Simulation summary

With HSEsol, we obtain for Cs4HfTiCl12 (R-3m) (at 2 GPa) a computed direct band gap of 3.644 eV.
With LDA+U, we obtain for SiZrO4 (R-3m) a computed direct band gap of 1.374 eV.
With HSE06, we obtain for YGaAl2N4 (Cm) a computed direct band gap of 3.939 eV.
With LDA, we obtain for CdZnSSe (P3m1) a computed direct band gap of 1.079 eV. In experiments on Cd0.5Zn0.5S0.5Se0.5 (wurtzite, P63mc), the band gap is 2.45 eV (film, 300 K, optical transmission).
Calculations on ordered WS1.5Te0.5 (P3m1) with HSE06@PBE yield a computed direct band gap of 1.622 eV.
With HSE06, we obtain for GeSb2S4 (R3m) (at 6 GPa) (remark: doubtful: the gap is so narrow that the bands may be crossed or inverted) a computed direct band gap of 0.130 eV.
Calculations on ZrSn3S4Se4 (P3m1) with HSEsol yield a computed direct band gap of 1.535 eV.
Calculations on SnGeO4 (Cmmm) with PBE yield a computed direct band gap of 0.310 eV.
With r2SCAN+rVV10, we obtain for CsMgI3 (P6_3/mmc) a computed direct band gap of 3.804 eV. In experiments on it, the band gap is 4.8 eV (CsNiCl3 type, approximate value).
With PBE0, we obtain for sellaite (MgF2) (started as Pnnm) a computed direct band gap of 9.855 eV. In experiments on it, the band gap is 12.2 eV.
With HSE06, we obtain for CaBe3O4 (P-62c) a computed direct band gap of 5.369 eV.
Calculations on Ga8P3As3Sb2 (Pm) (+1.8% shear strain between [001] and [010]) with PBE0@PBE (remark: doubtful: a single step from semilocal orbitals may not be sound here) yield a computed direct band gap of 1.453 eV.
Calculations on PbHfO2S (Pmm2) with HSE06@PBE yield a computed direct band gap of 1.993 eV.
Calculations on PbCdSeTe (R3m) with PBE yield a computed direct band gap of 0.850 eV.
With HSEsol, we obtain for t-Te (+2.4% uniaxial strain along [0001]) a computed direct band gap of 0.393 eV. Experimentally, unstrained Te (P3221) has a band gap of 0.33 eV.
With PBEsol, we obtain for ordered Sn0.5Ge2.5N4 (Pm) (+3.6% shear strain between [001] and [010]) a computed direct band gap of 1.559 eV.
Calculations on Cd2In3ScO8 (R-3m) with PW91 yield a computed direct band gap of 1.606 eV.
Calculations on Sn4ZnS5 (I4/mmm) with HSE06 yield a computed direct band gap of 1.148 eV.
With HSE06@PBE, we obtain for antifluorite K2O a computed direct band gap of 3.776 eV.
Calculations on MgZnSi2N4 (P2_1) (-4.5% uniaxial strain along [001]) with PBE yield a computed direct band gap of 3.776 eV.
Calculations on InSb (+3% biaxial strain in the (001) plane, other dimensions held) with PBEsol+SOC (remark: doubtful: the gap is so narrow that the bands may be crossed or inverted) yield a computed direct band gap of 0.051 eV. As measured, unstrained InSb (F-43m) has a band gap of 0.16 eV.
Calculations on zinc-blende GaN (F-43m) with GW (G0W0@PBE) yield a computed direct band gap of 2.337 eV. In the lab, GaN (F-43m) shows a band gap of 3.27 eV (zinc-blende, approximate value).
Calculations on Rb4SnO4 (P-1) with HSE06@PBE yield a computed direct band gap of 3.773 eV.
Calculations on a freestanding sheet of HfSnS2Se2 (-2% uniaxial strain in its plane, at right angles to a shortest lattice vector) with HSE06 yield a computed direct band gap of 1.204 eV.
Calculations on BaCaTi2O6 (I-42m) with HSE03 yield a computed direct band gap of 3.279 eV.
Calculations on GaLuO3 (P6_3/mmc) with r2SCAN+rVV10 yield a computed direct band gap of 1.521 eV.
With HSE03, we obtain for ordered Zr0.5Ti0.5S2 (P-4m2) a computed direct band gap of 0.960 eV.
With PBE, we obtain for Li2BaSi4 (Ima2) a computed direct band gap of 1.019 eV.
Calculations on TlCaBr3 (Pm-3m) with HSE06@PBE yield a computed direct band gap of 4.730 eV.
Calculations on InAl2P3 (Pmm2) (+2% uniaxial strain along [010]) with HSE06@PBE yield a computed direct band gap of 2.133 eV.
With LDA, we obtain for tetragonal WO3 (P4/ncc) a computed direct band gap of 0.946 eV. Measurements on WO3 (P21/c) find a smallest direct gap of 3.5 eV (direct optical gap, photoelectrochemical).
With revTPSS, we obtain for a sheet of GeSe (+1.5% uniaxial strain along a shortest lattice vector) a computed direct band gap of 0.989 eV.